LDA gives shcherbinaite (V₂O₅) ((100) biaxial strain, ε = +3%) (remark: doubtful: it relaxed to a cell whose proportions differ from the given one's by over 8%) a V/N of 12.1 Å3/atom. Experiment gives unstrained V2O5 (Pmmn) a volume of 12.91 Å³/atom (diffraction).
rev-vdW-DF2 predicts that InPtAgGa (F-43m) has a V/N of 17.9 Å3/atom.
PBE predicts that YN (P63/mmc) (started as P63/mmc) has a bulk modulus K of 129 GPa.
revPBE predicts that Zr₃SiO₈ (Pmm2) (with the lattice vectors of Zr₃TiO₈) (remark: doubtful) has an orientationally averaged effective hole mass (harmonic average) of 1.263 m_0.
MACE-MPA-0 (machine-learned potential) gives Ru₂Co₂PdSi₁₀ (R3m) an enthalpy of formation of -0.34 eV atom⁻¹.
PBEsol predicts that LiNiGaCl₆ (P3̄1c) (with the lattice vectors of LiPdGaCl₆) has a magnetic moment per atom of 0.22 μB/atom.
LDA predicts that CoPd₃GeSi₃ (Pm) has a calculated energy gap of 0.00 eV.
r2SCAN gives HfSnSSe3 (P3m1) a CBM effective mass of 0.39 m_0.
PET-OMAD-S (machine-learned potential) gives Hf₅Zr₂C₇ (I4/mmm) ((001) biaxial strain, ε = -2%) a V/N of 12.0 Å3/atom.
SCAN gives matlockite-type SrFCl (P4/nmm) a V/N of 19.7 Å3/atom. In experiments on it, the volume is 19.74 Å³/atom (diffraction).
LDA+U predicts that Na2MnCl4 (Pbam) (+3% uniaxial strain along [001]) has a magnetic moment per atom of 0.71 μB/atom.
BLYP gives NaAgF₂ (P4/mmm) a C33 of 82.90 GPa, a C44 of 19.95 GPa, a Poisson's ratio (Voigt–Reuss–Hill average) of 0.343, a longitudinal acoustic velocity (polycrystalline average) of 4.142 km/s, a transverse acoustic velocity vT in polycrystalline form of 2.025 km/s and a ΘD (elastic) of 272.0 K.